Task: estimate the SevenNet-l3i5 (machine-learned potential) result for Ga3P2As [P3m1] (remark: without LO-TO splitting).
Answer: ω$_{max}$(Γ) 341 cm⁻¹

Task: estimate the MS2 result for rock-salt GeS.
Answer: atomic volume 19.5 Å^3/atom
In experiments on GeS (Pnma), the volume is 20.54 Å³/atom (diffraction).

Q: What does PET-OMat-S+D3(BJ) (machine-learned potential) give for W2S3Se [Pmm2]?
A: The atomic volume is 18.2 Å^3/atom.

Q: What does DFT-PBE give for Rb2K2Se3S3 [Cm]?
A: The S-wave velocity of the polycrystalline material is 1.578 km s⁻¹ and the Debye temperature (elastic) is 164.0 K.

Task: estimate the DFT-PBE result for hexagonal Ti$_{4}$GaC$_{2}$Bi [P$\bar{6}$m2] (+1.5% axial strain along [0001] at fixed cross-section).
Answer: mean NN distance 2.354 angstrom, distance from gallium to the closest atom in its first coordination shell 2.889 angstrom and distance from gallium to the furthest atom in its first coordination sphere 3.187 angstrom

Task: estimate the MACE-MPA-0 (machine-learned potential) result for hexagonal Co$_{6}$TaGe$_{6}$ [P6/mmm] (+2% strain applied along the [1$\bar{1}$00] axis).
Answer: atomic volume 13.1 Å^3/atom

Q: What does PET-OMat-S (machine-learned potential) give for orthorhombic Co$_{3}$VSi$_{8}$ [Cmmm] (remark: doubtful: it relaxed to a cell whose proportions differ from the given one's by over 8%)?
A: The atomic volume is 13.6 Å^3/atom.

Task: estimate the DFT-PBE result for orthorhombic SnAg$_{2}$Au [Amm2].
Answer: N(E) within ~0.2 eV of E$_{F}$ 0.285 states/eV per atom

Task: estimate the SevenNet-0 (machine-learned potential) result for corundum-type Lu$_{2}$S$_{3}$ (+2% strain applied along the [11$\bar{2}$0] axis).
Answer: energy relative to the unstrained structure 1.918 meV atom⁻¹ and uniaxial stress (tension positive) 1.323 GPa

Task: estimate the DFT (LDA) result for NbRu2IrO8 [Cmm2] (+1% uniaxial strain along [001]).
Answer: atomic volume 10.6 Å^3/atom

Q: What does GW (G0W0@PBE) give for trigonal Mg$_{3}$Sb$_{2}$ [P$\bar{3}$m1] (+1.6% strain applied along the [0001] axis) (remark: doubtful: the k-points may have missed a band edge, or a crossing of bands)?
A: The computed energy band gap is 0.60 eV.
When unstrained Mg3Sb2 (P-3m1) is measured, the band gap is 0.8 eV.

Q: What does DFT-PBEsol give for SiSb [P-6m2]?
A: The unit cell dimension a is 3.115 angstrom, the cell length c is 5.070 angstrom, the volumetric mass density is 5.840 g/cm^3, the mean NN distance is 3.108 angstrom and the minimum Si–neighbor distance d$_{min}$ is 3.108 angstrom.

Q: What does GFN1-xTB (tight binding) give for tetragonal ordered Sn$_{0.3}$Si$_{0.7}$ [I$\bar{4}$m2] (-1.5% strain applied along the [001] axis)?
A: The atomic volume is 24.8 Å^3/atom.

Task: estimate the PET-OMat-S (machine-learned potential) result for FePt [Pm-3m] (remark: not the ground state).
Answer: atomic volume 14.2 Å^3/atom
In the lab, FePt (P4/mmm) shows a volume of 13.80 Å³/atom (diffraction).

Task: estimate the DFT-PBE result for high quartz (SiO$_{2}$) (under +3% shear between [11$\bar{2}$0] and [1$\bar{1}$00]).
Answer: energy relative to the unstrained structure 2.189 meV atom⁻¹ and shear stress component 1.663 GPa

Task: estimate the DFT (LDA) result for cubic ordered Zn$_{0.75}$Cd$_{0.25}$Te [P$\bar{4}$3m].
Answer: computed energy band gap 1.08 eV

Task: estimate the DFT-PBEsol result for monoclinic Cu$_{3}$Pt [C2/m] ((100) in-plane biaxial strain of -2.25%).
Answer: atomic volume 12.1 Å^3/atom

Q: What does DFT (LDA) give for a free-standing 2D crystal of InS (uniaxial strain of +0.8% in the sheet plane, transverse to the shortest primitive vector)?
A: The electron affinity χ is 4.70 eV.

Task: estimate the DFT-PBE result for trigonal FeMoPBi [P3m1].
Answer: density of states at the Fermi energy 1.032 states/eV per atom, mean Fermi velocity ⟨v$_{F}$⟩ 2.214 10⁵ m/s, spin polarization near the Fermi level -46.76 % and highest spin magnetic moment among all atomic sites 1.222 μB

Task: estimate the MACE-MPA-0 (machine-learned potential) result for tetragonal GeBi$_{2}$S$_{2}$Te$_{2}$ [I$\bar{4}$m2].
Answer: atomic volume 29.0 Å^3/atom

Task: estimate the DFT-PBEsol result for cubic Mn$_{2}$Y$_{2}$S$_{7}$ [Fd$\bar{3}$m] (collinear AFM, moments changing sign from one (001) plane to the next).
Answer: volumetric mass density 4.022 g/cm^3 and mean NN distance 2.388 angstrom

Task: estimate the PBE+D3(BJ) result for Sb2Se2Te [R-3m] (-1% biaxial strain in the (0001) plane) (remark: without LO-TO splitting).
Answer: ω$_{max}$(Γ) 197 cm⁻¹

Task: estimate the SevenNet-l3i5 (machine-learned potential) result for CeAlGe [I41md] (-3% uniaxial strain along [100]).
Answer: energy relative to the unstrained structure 4.566 meV atom⁻¹ and uniaxial stress (tension positive) -2.160 GPa

Task: estimate the DFT-PBE result for hexagonal NiRu$_{2}$Mo [P$\bar{6}$m2].
Answer: atomic volume 13.7 Å^3/atom